Within r2SCAN+rVV10, Mo₄FeCoB₄ in P4/m, no. 83 ((110)-plane biaxial strain: -2%) is found to have a DOS near E_F (about ±0.2 eV) of 0.484 states/eV per atom, a near-E_F spin polarization of -9.25 % and a highest spin moment of any atom of 2.225 Bohr magnetons.
FeCSe₃ in R3̄c, no. 167 was studied in revTPSS, where its DOS near E_F (about ±0.2 eV) equals 0.384 states/eV per atom, its near-E_F spin polarization equals 17.20 % and its highest spin moment of any atom equals 1.543 Bohr magnetons.
Within PBEsol, HfTi3N4 in R-3m is found to have an a-axis lattice constant of 3.036 Å, a unit-cell parameter c of 29.59 Å, a mass per unit volume of 7.976 g cm⁻³ and an average distance from each atom to its closest neighbor of 2.133 Å.
SnSi3O8 in Immm (-3% biaxial strain in the (001) plane) was studied in rigid-ion Morse (force field), where its strain energy equals 37.62 meV/atom and its average in-plane stress (tensile positive) equals -22.93 GPa.
Within PBEsol, Sc₃Si₆N₁₁ in P4bm, no. 100 is found to have an E_form of -1.36 eV atom⁻¹.
WMoTe₄ in P3̄m1, no. 164 was studied in PBE (remark: doubtful), where its directionally averaged hole effective mass (harmonic mean) equals 0.556 m_e.
Li2PdSe2 in Immm was studied in PBE, where its mass per unit volume equals 4.282 g cm⁻³, its average distance from each atom to its closest neighbor equals 2.504 Å, its a-axis lattice constant equals 3.757 Å, its unit-cell edge length b equals 4.909 Å, its unit-cell parameter c equals 11.70 Å and its average nearest-neighbor distance at the 6-coordinate Se site equals 2.582 Å.
Within PBEsol0, SiGe₃ in P3m1, no. 156 ((0001)-plane biaxial strain: -1.5%) is found to have a theoretical bandgap energy of 1.45 eV.
Al₃As₂Sb in I4̄m2, no. 119 ((001)-plane biaxial strain: +2%) was studied in GW (G0W0 from PBE), where its theoretical bandgap energy equals 1.69 eV.
Within r2SCAN, IrCoAl₂ in P4/mmm, no. 123 (remark: doubtful: it includes the strain energy of another functional's geometry) is found to have an E_form of -0.83 eV atom⁻¹.
Within PBEsol, Sn₅SSe₄ in R3̄m, no. 166 ((0001)-plane biaxial strain: -1%) is found to have a mean atomic volume of 25.5 A^3/atom.
Within MACE-MPA-0 (machine-learned potential), Lu₂ScAlO₆ in P6̄m2, no. 187 is found to have a frequency of the lowest Γ-point optical mode (negative values denote imaginary frequencies) of 71.26 cm⁻¹.
Within TPSS, rock-salt potassium bromide in Fm3̄m, no. 225 is found to have a mean atomic volume of 38.4 A^3/atom. Experiment gives it a volume of 35.69 Å³/atom (diffraction).
Within LDA, Ga₂PAs in P3m1, no. 156 is found to have a mean atomic volume of 21.2 A^3/atom.
RuS₂ (ruthenium disulfide) in Pa3̄, no. 205 (at the lattice parameters of RuSe₂) was studied in HSE03, where its theoretical bandgap energy equals 1.39 eV. Experiment gives unstrained RuS2 (laurite, Pa-3) a band gap of 1.4 eV (approximate value).
orthorhombic cesium lead bromide was studied in LDA (remark: doubtful: it relaxed to a cell whose proportions differ from the given one's by over 8%), where its mean atomic volume equals 36.1 A^3/atom. Experimentally, it has a volume of 39.66 Å³/atom (293 K, diffraction).
Within r2SCAN, Cd5ZnO6 in P-6m2 is found to have a mean atomic volume of 14.9 A^3/atom.
Tl₂As₂HfS₆ in P3̄, no. 147 was studied in PET-MAD-S 1.6 (machine-learned potential), where its Voigt–Reuss–Hill shear modulus equals 14.60 GPa, its Hill Young's modulus E_H equals 37.92 GPa, its C11 equals 76.11 GPa, its C12 equals 34.57 GPa, its C13 equals 15.80 GPa and its C33 equals 32.35 GPa.
Within PBEsol, 211 MAX phase Nb₂AlC is found to have a mean atomic volume of 14.4 A^3/atom.
TiSiTe2 in Pmm2 was studied in LDA (remark: doubtful: it includes the strain energy of another functional's geometry), where its E_form equals -0.21 eV atom⁻¹.
rock-salt barium selenide in Fm3̄m, no. 225 (at 0.5 GPa) was studied in r2SCAN, where its theoretical bandgap energy equals 2.31 eV. As measured, BaSe (Fm-3m) at ambient pressure has a band gap of 3.7 eV.
Within PBE, LiCuO₄ in Amm2, no. 38 is found to have a mean atomic volume of 9.7 A^3/atom.
tetragonal hafnium oxide ((001) biaxial strain, ε_∥ = +1.6%, ε_⊥ = 0) was studied in GW (G0W0 from PBE), where its theoretical bandgap energy equals 6.12 eV. As measured, unstrained HfO2 (P21/c) has a band gap of 5.9 eV.
Within r2SCAN, PbSiGe₂ in P3m1, no. 156 ((0001)-plane biaxial strain: -1.5%) (remark: doubtful) is found to have an avg. Fermi velocity v_F of 4.723 10⁵ m/s.
cubic perovskite potassium nickel trifluoride ((001)-plane biaxial strain: +1.6%) was studied in PBEsol (remark: doubtful), where its frequency of the lowest Γ-point optical mode (negative values denote imaginary frequencies) equals 132.8 cm⁻¹.
Within PBEsol, wurtzite gallium arsenide ((101̄0)-plane biaxial strain: -1%) is found to have a frequency of the lowest Γ-point optical mode (negative values denote imaginary frequencies) of 51.53 cm⁻¹.
MgZnAsI in P3m1, no. 156 was studied in PBEsol, where its K_0 equals 28 GPa.
S (sulfur) in P3₂21, no. 154 was studied in r2SCAN+rVV10, where its mean atomic volume equals 24.7 A^3/atom. Measurements on S (Fddd) find a volume of 25.78 Å³/atom (diffraction).
theta-tantalum nitride in P6̄m2, no. 187 ((0001)-plane biaxial strain: -0.5%) was studied in CHGNet 0.3.0 (machine-learned potential), where its frequency of the lowest Γ-point optical mode (negative values denote imaginary frequencies) equals 411.5 cm⁻¹.
Mg₃Zn₂O₅ in R3̄m, no. 166 was studied in MACE-MPA-0 (machine-learned potential), where its K_0 equals 159 GPa.
Within PET-MAD-S 1.6 (machine-learned potential), AuTlTe₂ in I4̄m2, no. 119 is found to have a frequency of the lowest Γ-point optical mode (negative values denote imaginary frequencies) of 29.59 cm⁻¹.
Within EAM (force field), Pd₃Co in C2/c, no. 15 is found to have a mean atomic volume of 14.0 A^3/atom.